In3Se4S (P1); r2SCAN+rVV10; computed smallest valence-to-conduction band separation at the same k-point: 0.21 eV
Ag2Ga2Te3S (C2); G0W0 with spin-orbit coupling; computed electronic band gap: 1.4 eV
Se4S (C2); r2SCAN meta-GGA; elastic shear modulus: 7 GPa; tensile modulus: 18 GPa
Ba2Sc2O5 (P4/mmm); r2SCAN meta-GGA; bulk modulus K: 116 GPa
Zn5Ga16Ge3As24 (P2), (001) slab; r2SCAN meta-GGA; surface energy per unit area: 0.7 J/m²
Ba4Sr2Ti2V3O16 (I4/mmm); r2SCAN meta-GGA; formation energy from the elements: -3.1 eV per atom
cesium potassium scandium telluride (CsK2Sc9Te12) (C2/m); r2SCAN+rVV10; γ (most stable face and termination): 0.36 J/m²; work function of the most stable termination of the lowest-energy surface: 0.78 eV
Ti2V3CrB2C4 (Amm2); DFT (PBEsol); bulk modulus K: 289 GPa
intermetallic LiFe2Ir4Ga (Pmm2), neutral iron vacancy; r2SCAN meta-GGA; change in total supercell magnetisation on introducing a vacancy: 3.61 μB
molybdenum cobalt silicide (MoCoSi) (P-62m); r2SCAN meta-GGA; volume per atom: 13 A^3/atom
BaTiO3 (C2221); r2SCAN meta-GGA; formation energy from the elements: -3.4 eV per atom; vs measured: BaTiO3 (P4mm): formation enthalpy -3.424 eV/atom
SrAs (Immm); r2SCAN meta-GGA; mass per unit volume: 4.12 g/cm^3; energy relative to competing phases: 83 meV atom⁻¹; E_coh: 3.54 eV per atom
YSi3 (Cmcm); r2SCAN+rVV10; formation energy from the elements: -0.4 eV per atom
Nb6O (P-1); r2SCAN meta-GGA; mass per unit volume: 8.29 g/cm^3; energy relative to competing phases: 22 meV atom⁻¹; E_coh: 6.53 eV per atom; DOS at E_F: 0.69 per eV per atom
germanium disulfide (GeS2) (Ibam); r2SCAN+rVV10; volume per atom: 26 A^3/atom; vs measured: GeS2 (I-42d): volume 22.88 Å³/atom (diffraction)
stannite Cu2HgSiTe4 (I-42m); PBEsol, with faces that a learned potential relaxed and DFT didn't; nanoparticle formation energy ΔE_f at a size of 5 nm, using slab models relaxed only with a machine-learned interatomic potential: 0.025 eV per atom